DFT results

Mo₄Ta₂C₃ in No. 12, ordering with C2/m symmetry, 50% of pairs unlike by r²SCAN → volume 13.0 Å³ per atom
La4GaSnGe4 in P4/m by PET-OMat-S (machine-learned potential) → elastic constant C44 42.04 GPa, Poisson's ratio (Hill average) 0.308, longitudinal speed of sound in a polycrystal 3.702 km/s, transverse speed of sound in a polycrystal 1.950 km/s, elastic Debye temperature 218.9 K
PtHf₃Se₈ in No. 164, (0001)-plane biaxial strain: -4.5% by HSE06+D3(BJ) → calculated smallest direct gap 1.723 eV
WNbTaHfSi₂ in No. 40 by PET-MAD-S 1.6 (machine-learned potential) → volume 16.1 Å³ per atom
MgCaP₂Te₃Se₃ in No. 1 by M06-SX → calculated band gap 2.53 eV
La₄PTe₂Se in No. 10 by HSE (remark: without LO-TO splitting) → highest zone-center phonon frequency 268 cm⁻¹
Mo₃S₅Se in No. 146 by GW (G0W0 from r2SCAN) → calculated smallest direct gap 0.927 eV
AlMo₃Nb₃Ta in No. 146 by GGA-PBEsol → volume 16.4 Å³ per atom
1T-tantalum disulphide by SCAN → density of states within about 0.2 eV of the Fermi level 0.507 states/eV per atom, mean Fermi velocity 5.310 10⁵ m/s
Tl2PbZn2S4 in C2/m by HSE → formation energy -0.59 eV per atom
Ca₂Si₃O₈ in No. 12, lattice fixed to that of Ca₂Ge₃O₈ by DD-RSH-CAM → calculated band gap 7.43 eV
CO2 in Pa-3, at 6 GPa by r2SCAN+D3(BJ) (remark: doubtful) → hole mass (harmonic mean over directions) 3.009 m_e
Sn₂AgPdCa in No. 22, I-4m2 site ordering by SevenNet-l3i5 (machine-learned potential) → volume 24.0 Å³ per atom
Al₄Ga₂P₃Sb₃ in No. 25 by GGA-PBEsol → hole mass (harmonic mean over directions) 0.185 m_e, energy relative to the P-4m2 order with 22% unlike pairs 0.834 meV/atom
SnAlO₃ in No. 162 by WC → calculated band gap 2.00 eV
Bi₃Hg₄K in No. 123 by GGA-PBEsol → density of states within about 0.2 eV of the Fermi level 0.406 states/eV per atom
Sc6ZrTiO2 in Cm, on the lattice of Sc6HfZrO2 by r²SCAN → density of states within about 0.2 eV of the Fermi level 1.123 states/eV per atom, shear modulus (Hill average) 46.50 GPa, Young's modulus (Hill average) 117.4 GPa, Poisson's ratio (Hill average) 0.262, longitudinal speed of sound in a polycrystal 6.123 km/s, transverse speed of sound in a polycrystal 3.478 km/s
K2NiF4-type MoSr₂O₄ by DFT-LDA → density of states within about 0.2 eV of the Fermi level 0.365 states/eV per atom
Sr6Pt2Au in P-31m, +2.4% biaxial strain in the (0001) plane by MS-PBEl → volume 41.2 Å³ per atom
Mg₃Cd₃Se₂Te₄ in No. 8 by HSE → density 4.636 g/cm³, mean distance to the nearest neighbour 2.688 Å, lattice constant a 16.61 Å, lattice constant b 4.509 Å, lattice constant c 10.70 Å, β of the conventional cell 105.5 °
boron monoarsenide in No. 136 by HSE → calculated band gap 1.33 eV [measured: BAs (cubic (zinc blende), F-43m): band gap = 1.82 eV (single crystal, 300 K, UV-visible absorption)]
CoCdCsH₆ in No. 149, P = 9 GPa by HSE → change in volume -17.46 %
InScY₂N in No. 123 by AM05 → bulk modulus 98 GPa
Zn₂CdS₂Se in No. 160 by r²SCAN → formation energy -0.83 eV per atom